First-principles data

Compound; Space group; Case; experiment; Method; Remark; Result
scheelite CaO₄W; -; Fe-on-W substitution, 25% Fe doping; -; HSE06; doubtful: two programs disagree under PBEsol; computed largest eigenvalue gap in the neighborhood of the Fermi level 3.486 eV
Cd₄PbS₃Se₂; C2/m, no. 12; -; -; HSE06; doubtful: the k-points may have missed a band edge, or a crossing of bands; "computed largest eigenvalue gap in the neighborhood of the Fermi level 1.135 eV; computed energy separation between the highest filled and lowest empty states 1.135 eV"
AgS₄ScZr; Imma, no. 74; -; -; HSE03; -; "computed largest eigenvalue gap in the neighborhood of the Fermi level 1.254 eV; computed energy separation between the highest filled and lowest empty states 1.254 eV"
Cd₂Li₂PSb; R3m, no. 160; neutral Li vacancy (4-fold site), supercell size: 24 atoms; -; HSE06; -; "computed largest eigenvalue gap in the neighborhood of the Fermi level 0.332 eV; computed energy separation between the highest filled and lowest empty states 0.000 eV"
RaS₂Sr; R-3m, no. 166; P-on-S substitution, 1-in-14 replacement; -; r2SCAN; -; "computed largest eigenvalue gap in the neighborhood of the Fermi level 1.242 eV; computed energy separation between the highest filled and lowest empty states 0.574 eV"
AlGa₃P₃Sb; Pmm2, no. 25; -; -; HSEsol+SOC; -; "computed largest eigenvalue gap in the neighborhood of the Fermi level 1.218 eV; computed energy separation between the highest filled and lowest empty states 1.218 eV"
Cd7S5Se2; I-4m2; neutral Se interstitial, 28-atom cell; -; DD-RSH-CAM; -; "computed largest eigenvalue gap in the neighborhood of the Fermi level 1.979 eV; computed energy separation between the highest filled and lowest empty states 1.979 eV"
AuK₂P; Cmcm, no. 63; Se-on-P substitution, 1-in-8 replacement; -; HSE06; -; "computed largest eigenvalue gap in the neighborhood of the Fermi level 1.254 eV; computed energy separation between the highest filled and lowest empty states 0.000 eV"
cadmoselite (CdSe); -; Hg-on-Cd substitution, 1-in-18 replacement; undoped CdSe (P63mc): band gap = 1.74 eV (300 K); r²SCAN50; -; "computed largest eigenvalue gap in the neighborhood of the Fermi level 3.848 eV; computed energy separation between the highest filled and lowest empty states 3.848 eV"
orthorhombic LaO₃Sc; Pnma, no. 62; Hf-on-Sc substitution, 1-in-8 replacement; undoped LaO3Sc (Pnma): band gap = 6.0 eV (onset of optical conductivity); PBEsol; -; "computed largest eigenvalue gap in the neighborhood of the Fermi level 3.940 eV; computed energy separation between the highest filled and lowest empty states 0.000 eV"
SSeSn; Pm, no. 6; I-on-S substitution (site 2 of 4), 12.5% I doping; SSeSn (alloy, P-3m1): band gap = 1.59 eV (nanostructure, diffuse reflectance); rev-vdW-DF2; -; "computed largest eigenvalue gap in the neighborhood of the Fermi level 0.444 eV; computed energy separation between the highest filled and lowest empty states 0.000 eV"
AlAs₂In₃Sb₂; Pmm2, no. 25; -; -; HSE06; -; "computed largest eigenvalue gap in the neighborhood of the Fermi level 0.511 eV; computed energy separation between the highest filled and lowest empty states 0.511 eV"
Al₄O₇Sr; C2/c, no. 15; Sb-on-Al substitution (site 2 of 2), 1-in-16 replacement; Al4O7Sr (C2/c): optical gap = 5.11 eV (powder, doped with 15% Dy3+, combustion synthesis, UV absorption); HSE06; -; "computed largest eigenvalue gap in the neighborhood of the Fermi level 4.432 eV; computed energy separation between the highest filled and lowest empty states 4.432 eV"
BiBr₆InTl₂; R3, no. 146; neutral O interstitial defect, supercell size: 30 atoms; -; WC; -; "computed largest eigenvalue gap in the neighborhood of the Fermi level 1.288 eV; computed energy separation between the highest filled and lowest empty states 1.288 eV"
Ge₇S₂SeTe₄; Cm, no. 8; -; -; HSE06; -; "computed largest eigenvalue gap in the neighborhood of the Fermi level 0.343 eV; computed energy separation between the highest filled and lowest empty states 0.343 eV"
Bi₄SiTe₇; P-3m1, no. 164; Sb-on-Bi substitution (site 1 of 2), 1-in-16 replacement; -; DSH; -; "computed largest eigenvalue gap in the neighborhood of the Fermi level 0.770 eV; computed energy separation between the highest filled and lowest empty states 0.770 eV"
ZnTa2SO5; P1; middle pair; -; DD-r²SCANH; -; "computed largest eigenvalue gap in the neighborhood of the Fermi level 4.150 eV; computed energy separation between the highest filled and lowest empty states 4.150 eV"
Ca₄SSb₂; I-42d, no. 122; -; -; sX-LDA; -; "computed largest eigenvalue gap in the neighborhood of the Fermi level 1.344 eV; computed energy separation between the highest filled and lowest empty states 1.344 eV"
M-type GdO₄Ta; -; La-on-Gd substitution, 1-in-4 replacement; -; HSE06; -; "computed largest eigenvalue gap in the neighborhood of the Fermi level 5.584 eV; computed energy separation between the highest filled and lowest empty states 5.584 eV; net spin magnetisation per cell 21 μ_B; maximum local spin moment 6.940 μ_B"
AgBaLaS₃; P2₁/m, no. 11; -; -; HSE06; -; "computed largest eigenvalue gap in the neighborhood of the Fermi level 2.377 eV; computed energy separation between the highest filled and lowest empty states 2.377 eV"
Ba₂LaO₆Ta; R-3, no. 148; Mg-on-Ba substitution, 25% Mg doping; -; DSH; -; "computed largest eigenvalue gap in the neighborhood of the Fermi level 6.303 eV; computed energy separation between the highest filled and lowest empty states 6.303 eV"
ZrMo2O8; C2/c; -; -; optB88-vdW; -; "computed largest eigenvalue gap in the neighborhood of the Fermi level 2.893 eV; computed energy separation between the highest filled and lowest empty states 2.893 eV"
Na₂SbScSe₄; P2/m, no. 10; -; -; HSE06; -; "computed largest eigenvalue gap in the neighborhood of the Fermi level 1.764 eV; computed energy separation between the highest filled and lowest empty states 1.764 eV"
ClF₆K; R-3, no. 148; -; -; HSE06; -; "computed largest eigenvalue gap in the neighborhood of the Fermi level 4.437 eV; computed energy separation between the highest filled and lowest empty states 4.437 eV"